Calculated properties

Calculations on Yb-211 (BaYb2CuO5) with revPBE yield a spin moment at the Yb site of 0.70 μ_B and a spin moment at the Cu site of 0.29 μ_B. Experimentally, YbAgGe (P-62m) has an ordered moment of 1.62 μB (for Yb, neutron diffraction). With AM05, we obtain for YbAgGe (P-62m) a spin moment at the Yb site of 0.00 μ_B. With r²SCAN+D3, we obtain for NaYbS2 (R-3m) a spin moment at the Yb site of 0.77 μ_B. With SCAN, we obtain for zircon-type ytterbium(III) phosphate a spin moment at the Yb site of 0.96 μ_B. Calculations on zircon-type ytterbium vanadate with SCAN yield a spin moment at the Yb site of 0.96 μ_B. As measured, YbP (Fm-3m) has an ordered moment of 0.79 μB (for Yb). With DFT (r2SCAN), we obtain for NaCl-type ytterbium(III) phosphide a spin moment at the Yb site of 0.62 μ_B. Calculations on perovskite YbFO with r²SCAN+D4 yield a spin moment at the Yb site of 0.90 μ_B and a spin moment at the Fe site of 3.76 μ_B. Calculations on K6Yb3P5S20 (C2/c) with r²SCAN+D3 yield a spin moment at the Yb site of 0.75 μ_B. With MS2, we obtain for NaYbP2S6 (P-1) a spin moment at the Yb site of 0.73 μ_B. Calculations on potassium ytterbium double tungstate (KYbW2O8) (C2/c) with r²SCANh yield a spin moment at the Yb site of 0.99 μ_B. As measured, YbAs (Fm-3m) has an ordered moment of 0.82 μB (for Yb). With DFT (PBE), we obtain for ytterbium monoarsenide (YbAs) (Fm-3m) a spin moment at the Yb site of 0.00 μ_B. With r²SCAN+D3, we obtain for KYbSiS4 (P21) a spin moment at the Yb site of 0.72 μ_B. With hybrid DFT (HSE06), we obtain for Sr2YbNbO6 (P21/c) a spin moment at the Yb site of 0.98 μ_B. With BLYP, we obtain for spinel Yb2CdS4 a spin moment at the Yb site of 0.47 μ_B. In the lab, Yb2Ti2O7 (Fd-3m) shows an ordered moment of 0.95 μB (for Yb, at 0.06 K, by neutron diffraction, on a powder). With DFT (r2SCAN), we obtain for pyrochlore ytterbium dititanate a spin moment at the Yb site of 0.90 μ_B. With B3LYP, we obtain for LiYbW2O8 (P2/c) a spin moment at the Yb site of 0.98 μ_B.